crystal, space group, system, experimental value, theory, remark, volume [Å³/atom]
Mg2PbZnTe4, Pm, +1% uniaxial strain along [100], -, DFT-r2SCAN, -, 34.3
Sn8GeSi7, P-4, -, -, DFT-r2SCAN, -, 27.1
SnCdBeGeP4, I-4, -, -, DFT-PBEsol, -, 20.9
1T-HfTe2, P-3m1, -, -, rev-vdW-DF2, -, 29.9
Zr2TiS5Se, Cm, under biaxial strain of -1.5% in the (001) plane, -, r2SCAN+D3(BJ), -, 21.6
Fe13Ge3, Pm-3m, +1.5% biaxial strain in the (001) plane, -, DFT-PBEsol, -, 11.2
CuAuF6, R-3, -, -, DFT-r2SCAN, -, 13.8
C4H5N3O5, P-1, -, "volume 9.84 Å³/atom (170 K, diffraction)", r2SCAN+D3(BJ), -, 9.4
HfCoGe2, P4/nmm, -, -, DFT-r2SCAN, -, 15.6
CoTaTi2, Ama2, -, -, SevenNet-0 (machine-learned potential), -, 15.2
Fe3TiHfSb2, P1, -, -, DFT-PBEsol, -, 15.2
IrGe, P6_3mc, -, IrGe (Pnma): volume 15.37 Å³/atom (diffraction), optB88-vdW, -, 21.5
Mg7Cd, P-6m2, -, -, DFT-r2SCAN, -, 21.9
AuS2Cl, C222_1, -0.5% [100] uniaxial strain, -, PET-OMAD-S+D3(BJ) (machine-learned potential), doubtful: it relaxed to a cell whose proportions differ from the given one's by over 8%, 22.3
AlZn3La12, P4/mmm, -, -, DFT-HSE06, -, 31.2
S, Cmcm, at 1.5 GPa, "S (Fddd) at ambient pressure: volume 25.76 Å³/atom (298 K, diffraction)", r2SCAN+D3(BJ), -, 22.0
ZrCl2, Fmm2, -, ZrCl2 (R3m): volume 21.33 Å³/atom (diffraction), rVV10, -, 22.1
Ni6Pt2LaCaB2, P6/mmm, under biaxial strain of +2% in the (0001) plane, -, PET-OMat-S (machine-learned potential), -, 14.1
C3H3BrO2, Cmc2_1, at 2 GPa, "C3H3BrO2 (Cmc21) at ambient pressure: volume 12.60 Å³/atom (291 K, diffraction)", HSE06+D3, -, 10.9
Zn4Nb, R-3m, -, -, PET-OMat-S (machine-learned potential), -, 15.9
BiScMg2O6, R3, -, -, DFT-HSE06, -, 11.5
InBr2I, P6_3/mmc, -, -, DFT-r2SCAN, doubtful: two programs disagree under PBEsol, 47.4
NiPd2, I4/mmm, non-spin-polarized, -, DFT-r2SCAN, -, 13.5
PbBa3S4, P4/mmm, -, -, DFT-PBEsol, -, 30.4